Computed values

PET-OMat-S (machine-learned potential) run on Zr4AuGe (P4/mcc) finished: bulk modulus = 111 GPa
DFT (PBEsol) run on Ca₂Ir₄InGe₃ (P4̄m2, No. 115) finished: bulk modulus = 142 GPa
DFT (PBEsol) run on Ba3Pd2Ge4 (C2/m) finished: bulk modulus = 54 GPa
MACE-MPA-0 (machine-learned potential) run on BaAlGa₃O₇ (P6₃, No. 173) finished: bulk modulus = 131 GPa
DFT (PBEsol) run on FeCoGa (I4mm, No. 107) finished: bulk modulus = 171 GPa
r2SCAN meta-GGA run on TiCrP (P6̄2m, No. 189) finished: bulk modulus = 216 GPa
MACE-MPA-0 (machine-learned potential) run on Hf₆AuAs₂ (P6̄2m, No. 189) finished: bulk modulus = 146 GPa
r2SCAN meta-GGA run on TaSn₂ (I4/mcm, No. 140) finished: bulk modulus = 110 GPa
r2SCAN meta-GGA run on cubic CaGeO₃ perovskite (Pm3̄m, No. 221) finished: bulk modulus = 206 GPa [measured: CaGeO3 (perovskite, Pnma): bulk modulus = 198 GPa]
MACE-MPA-0 (machine-learned potential) run on rock-salt PbSe (Fm-3m) finished: bulk modulus = 44 GPa [measured: bulk modulus = 54.1 GPa]
PET-OMat-S (machine-learned potential) run on ScCoNiGe₂ (I4̄m2, No. 119) finished: bulk modulus = 126 GPa
PET-OMat-S (machine-learned potential) run on Ti₃Co₃RuAl (C222₁, No. 20) finished: bulk modulus = 171 GPa
r2SCAN meta-GGA run on Cd₂Sn₂PSb₃ (C2, No. 5) finished: bulk modulus = 47 GPa
MACE-MPA-0 (machine-learned potential) run on ZnCd₇S₂Se₄Te₂ (Imm2, No. 44) finished: bulk modulus = 40 GPa
MACE-MPA-0 (machine-learned potential) run on AlGaTiO₅ (Cmc2₁, No. 36) finished: bulk modulus = 157 GPa
DFT (PBEsol) run on GaSeS (P1, No. 1) finished: bulk modulus = 27 GPa
DFT (PBEsol) run on InGaAl₃As₅ (Cm, No. 8) finished: bulk modulus = 68 GPa
DFT (PBEsol) run on TaWN (P3m1) finished: bulk modulus = 317 GPa
SevenNet-0 (machine-learned potential) run on HfZrTiNi₄As₃P (Pm, No. 6) finished: bulk modulus = 133 GPa
HSE06 hybrid DFT run on W₂CoRuCu₃Ni (C2/m, No. 12) (remark: doubtful) finished: bulk modulus = 208 GPa
MACE-MPA-0 (machine-learned potential) run on Hf₅Zn (P4/mmm, No. 123) finished: bulk modulus = 113 GPa
PET-OMat-S (machine-learned potential) run on FeNi₂W (P4/mmm, No. 123) finished: bulk modulus = 233 GPa
DFT (PBEsol) run on Ta3MoN4 (P2/m) finished: bulk modulus = 359 GPa
MACE-MPA-0 (machine-learned potential) run on HfTi₃Cr₂Ir₂ (I4mm, No. 107) finished: bulk modulus = 178 GPa